DFT results

Fe2Co4IrPt8Al [P4/mmm] by r²SCAN (remark: the magnetic order is undecided) → net spin moment 0.00 Bohr magnetons per atom
beta-NaGaO2 by HSE06 → calculated electronic band gap 4.69 eV
MgCdHfS4 [Imma] by a fit to the RPA's screening (on r2SCAN's bands) → range-separation parameter of the model dielectric function 1.26 Å⁻¹
Cd(OH)Cl [P63mc] by HSE06+D3 → ΔE_f -1.23 eV/atom; vs expt.: formation enthalpy = -498 kJ/mol, or -1.29 eV/atom (powder, 298 K, observed value from the National Bureau of Standards thermochemical tables)
rhombohedral Hf2C [R-3m, no. 166], (10-17) slab by r²SCAN → surface energy σ 2.09 J/m^2
tetragonal Hf2GeSiO8 [I-4m2, no. 119] by HSE06 → calculated electronic band gap 6.87 eV
Mg5Sc10Zr2Te21Se3 [P3m1] by HSE06 → calculated electronic band gap 0.72 eV
rhombohedral MnCo2Ni2Al5 [R-3m, no. 166], neutral Mn vacancy, under manganese-rich conditions by r²SCAN → E_form 0.26 eV
orthorhombic LiSbO3 [Pnna, no. 52], (0 1 0) slab by r2SCAN+rVV10 → surface energy σ 1.50 J/m^2
epsilon-Cu3Sn [Pmmn, no. 59] by r2SCAN+rVV10 → volume per atom 13.8 Å^3/atom; vs expt.: volume = 14.05 Å³/atom (diffraction)
cubic KHgF3 [Pm-3m, no. 221] by r²SCAN → volume per atom 18.4 Å^3/atom; vs expt.: KHgF3 (Cmmm): volume = 17.15 Å³/atom (diffraction)
orthorhombic Y4RhSe3 [Cmmm, no. 65] by r²SCAN → ΔE_f -1.72 eV/atom
orthorhombic Mg2Zn5AlOF15 [Pmm2, no. 25] by r²SCAN → net spin moment 0.00 Bohr magnetons per atom
Ni5PdAl2 [P4/mmm] by r²SCAN → net spin moment 0.21 Bohr magnetons per atom
Ru2PtGa4 [I4/mmm] by r²SCAN → volume per atom 14.0 Å^3/atom
tetragonal BaSm2ZnSe5 [I4/mcm, no. 140] by HSE06 (remark: 4f levels left out) → calculated minimum direct energy gap 1.35 eV
trigonal Hg2GeI6 [P-3m1, no. 164] by r2SCAN+D4 → volume per atom 36.9 Å^3/atom
Sb7Te [R-3m] by r2SCAN+rVV10 → ΔE_f 0.07 eV/atom
tetragonal CaYCoRuSi2 [P-4m2, no. 115] by r²SCAN → ΔE_f -0.68 eV/atom
Tl2Cr3O12 [C2/c] by r2SCAN+U → net spin moment 0.00 Bohr magnetons per atom
Sc3Zr5Ga2C5Br [R3m] by a learned potential, on slabs that it relaxed and DFT didn't → percentage area of the dominant form in the equilibrium habit, from slabs optimised with a machine-learned interatomic potential and not DFT 61 %, elongation of the Wulff construction from slabs optimized with a machine learning interatomic potential but not with DFT 1, equilibrium morphology sphericity (slabs optimised by ML potential, not by DFT) 0.70
monoclinic EuBi17Sb6Se35Br [Pm, no. 6] by r2SCAN+rVV10 → ΔE_f -0.45 eV/atom
orthorhombic TiTa2ON4 [Cmcm, no. 63], (0 0 1) slab by r²SCAN → valence band maximum below the vacuum level 5.21 eV
TiRuCl6 [Fdd2], (110) surface by the study of adsorption in HSE06 (starting from r2SCAN's structures) → HSE06 adsorption energy of H -0.42 eV, CO adsorption energy (HSE06) -2.25 eV, HSE06 adsorption energy difference E_ads(H) − E_ads(CO) 1.83 eV
orthorhombic Co2NiPt3 [Cmmm, no. 65], (0 1 0) slab by r²SCAN → surface energy σ 2.20 J/m^2
Sn3GeW4O16 [R3] by r2SCANh → volume per atom 16.6 Å^3/atom
monoclinic Sr4BiO7 [P21, no. 4] by r2SCAN+rVV10 (remark: the magnetic order is undecided) → net spin moment 0.08 Bohr magnetons per atom
alpha-Ga2O3 by QSGW with the vertex → vertex-corrected QSGW band gap 6.13 eV, minimum direct band gap from QSGW with vertex corrections 6.41 eV; vs expt.: band gap = 5.1 eV (α, corundum), smallest direct gap = 5.3 eV (α (corundum))
tetragonal Ti4NiAg4 [I4/mmm, no. 139] by r²SCAN → ΔE_f -0.11 eV/atom
tetragonal Ag16Al8B7PSe32 [P-4, no. 81] by r2SCANh → net spin moment 0.00 Bohr magnetons per atom
WMoSe2S2 [P-6m2] by HSE06 → calculated electronic band gap 0.88 eV; vs expt.: WMoSe2S2 (alloy, P63/mmc): optical gap = 1.74 eV (nanostructure, UV-Vis absorbance)
tetragonal Na5WSbS8 [P-4, no. 81] by r²SCAN → net spin moment 0.00 Bohr magnetons per atom